According to r²SCAN+U, potassium manganese trichloride in Pnma has a volumetric mass density of 2.70 g/cc and a decomposition energy ΔE_d (compound minus competing phases) of -17 meV per atom. Measurements on KMnCl3 (tetragonal perovskite) find a density of 2.67 g/cm³ (flotation in toluene).

According to HSE06, thallium scandium zirconium sulfide (TlScZrS6) in C2/m has a calculated direct band gap of 1.42 eV.

At the r2SCAN level, vanadium rhenium silicide (V6ReSi) in Pm-3 shows a ΔE_f of -0.36 eV/atom.

According to r2SCAN, Cu10Te4S13 in I-42m has a volume per atom of 20.1 Å³/atom.

At the r2SCAN level, zirconium cadmium oxide (Zr2Cd4O) in R-3m shows a volumetric mass density of 8.16 g/cc, a cohesive energy of the solid of 3.43 eV/atom and a density of states at the Fermi energy of 0.499 per eV per atom.

According to r²SCAN+rVV10, MgMnSbF7 in P1 has a magnetic moment of 0.00 Bohr magnetons per atom.

At the r2SCAN level, zirconium copper boride (ZrCuB) in Pmmm shows a volume per atom of 12.8 Å³/atom.

According to r2SCAN, SrLuScO4 in Cmcm has a calculated direct band gap of 4.12 eV.

According to r²SCAN+rVV10, barium yttrium silver telluride (BaYAgTe3) in Cmcm has a ΔE_f of -1.49 eV/atom.

According to r²SCAN+rVV10, manganese nickel phosphide (MnNiP) in P-62m has a largest atomic magnetic moment of 3.19 μB, a magnetization of 0.00 T, an absolute spin polarisation at the Fermi level of 0.0 % and an E(lowest non-FM order) − E(FM) of -62 meV per magnetic atom.

According to r2SCAN, CsSrCl3 in Cmcm has a ΔE_f of -2.62 eV/atom.

According to r2SCAN, SnNb2O6 in C2/c has a magnetic moment of 0.00 Bohr magnetons per atom.

At the r²SCAN+U level, potassium cobalt oxide (KCoO2) in I-42d shows a volumetric mass density of 3.65 g/cc and a decomposition energy ΔE_d (compound minus competing phases) of 18 meV per atom. When KCoO2 (tetragonal, P4/nmm) is measured, the density is 3.65 g/cm³ (powder, directly measured, not X-ray density).

At the r2SCAN level, OsN2F3 in C2/c shows a decomposition energy ΔE_d (compound minus competing phases) of 82 meV per atom.

According to PBE, intermetallic CeCu2Al7 in Amm2 has a magnetic moment of 0.00 Bohr magnetons per atom.

At the r2SCAN level, KCaGa2Sn2 in P63/mmc shows a volumetric mass density of 4.36 g/cc, a decomposition energy ΔE_d (compound minus competing phases) of -7 meV per atom, a cohesive energy of the solid of 2.98 eV/atom and a density of states at the Fermi energy of 0.20 per eV per atom.

According to r2SCAN, lutetium oxide fluoride in P4/nmm has an ε_elec from r2SCAN of 3.25.

At the AFQMC on cohesion (against r²SCAN+rVV10) level, Sb2O5 in C2/c shows an AFQMC correction to the cohesive energy of -0.20 eV/atom.

At the PBE level, intermetallic Ti2Nb in I4/mmm shows a calculated energy band gap of 0.00 eV. As measured, Ti2Nb (phase not stated) has a band gap of 0 eV (a metal, no gap).

At the r2SCAN level, lithium iridium germanide (LiIrGe) in Pnma shows a volumetric mass density of 9.53 g/cc, a cohesive energy of the solid of 4.68 eV/atom and a density of states at the Fermi energy of 0.31 per eV per atom.

At the r²SCAN+U+rVV10 level, lithium manganese chloride (Li2MnCl4) in Cmmm shows a largest atomic magnetic moment of 4.48 μB, a magnetization of 0.00 T and an E(lowest non-FM order) − E(FM) of -1 meV per magnetic atom.

According to r2SCAN, NaSiBO4 in P6_3 (spin-restricted) has a volume per atom of 10.2 Å³/atom. Experimentally, NaSiBO4 (P21/c) has a volume of 10.20 Å³/atom (diffraction).

According to r2SCAN, indium tin chloride (InSnCl3) in P6_3mc has a volume per atom of 49.3 Å³/atom.

According to r²SCANh, Ra2SiS4 in C2/m has a volume per atom of 28.6 Å³/atom.